First-principles data

Crystal  Space group  measured  Method  Volume per atom [Å³/atom]
wurtzite ZnSe  P63mc  volume = 22.39 Å³/atom (diffraction)  LDA  22